First-principles data

crystal; symmetry; case; method; remark; computed energy band gap [eV]; observed
KRbLaYTe2S2; P2/m; -; EV93; -; 2.1; -
wolframite-type nickel(II) molybdate; -; biaxially strained by +2% in the (010) plane; PBEsol; "not the ground state; doubtful: the gap is so narrow that the bands may be crossed or inverted"; 0.1; unstrained NiMoO4 (P2/c): band gap 1.7 eV (polycrystal, 295 K, optical reflectance edge)
Rh1 Si2; No. 225; -; HSE03; -; 0.0; -
C4 Nb1 Si2 Ta1; No. 156; biaxially strained by -3% in the (10-10) plane; PBEsol+DMFT; -; 0.0; -
KBa2PO; P4/mmm; -; PBEsol0; -; 1.7; -
InAl2BP4; P3m1; -; r2SCAN; -; 0.4; -
Mo1 Pt2; No. 71; ε_[010] = -3%, uniaxial; HSE06; -; 0.0; -
Au1 Sb1; No. 11; -; HSE06; -; 0.0; -
Y2Se3; Fddd; -; HSE06; -; 2.2; -
BeCdSn2As4; I-4; -; HSE06; -; 0.8; -
Hf1 Mo3 Nb1; No. 160; -; HSE06; -; 0.0; -
Ni3Si; Pm-3m; +2.25% shear strain between [110] and [001]; optB86b-vdW; -; 0.0; unstrained Ni3Si (Pm-3m): band gap 0 eV (metallic, no gap)
monocalcium gallate; No. 63; at the lattice parameters of CaIn2O4; LDA; -; 1.3; -
LaScP2; P4/mmm; on the lattice of LaYP2; HSE06; -; 0.0; -
stannite-type CZSiS; -; -; HSE06; -; 2.5; Cu2ZnSiS4 (wurtz-stannite, Pmn21): band gap 2.97 eV (300 K, indirect)
Ge1 Hf2 O8 Sn1; No. 65; -; DD-PBE0; -; 4.3; -
O6 Pd1 Pt2 Sr1; No. 65; ε_biax = +4.5% in the (100) plane, all other strains zero; PBEsol; -; 0.0; -
Ga1 Sb3 Zr2; No. 115; strained +1.2% in shear between [100] and [001]; HISS+SOC; -; 0.0; -
O1 Sb2 Sr4; No. 107; biaxially strained by +2.4% in the (001) plane; PBEsol; -; 0.8; -
RbAgSe; P63/mmc; -; HLE16; -; 1.6; -
ordered SrS0.2Se0.8; No. 139; at p = 4 GPa; HSE06; -; 2.9; -
K1 Li2 Na1 S2; No. 99; -; HSE06; -; 3.7; -
Au1 Ge1 P2; No. 122; at the lattice parameters of CuGeP2; HSE06; -; 0.0; -
Cl1 Cs4 I4 Tl1; No. 79; ε_[100] = -1.6%, uniaxial; HSE06; -; 4.6; -